First-principles data

With AM05, we obtain for CaMgAu2 in No. 123 a ΔEf of -0.66 eV atom⁻¹.
Calculations on PtAl in No. 129 with GGA-PBEsol yield a ΔEf of -0.96 eV atom⁻¹. When PtAl (P213) is measured, the formation enthalpy is -199.9 kJ/mol, or -1.036 eV/atom (quoted from the de Boer and Pretorius compilations).
With r²SCAN, we obtain for TiRh4 in No. 139 a ΔEf of -0.29 eV atom⁻¹.
Calculations on Gd3TiO in No. 115 with GGA-PBEsol (remark: doubtful) yield a ΔEf of -1.08 eV atom⁻¹.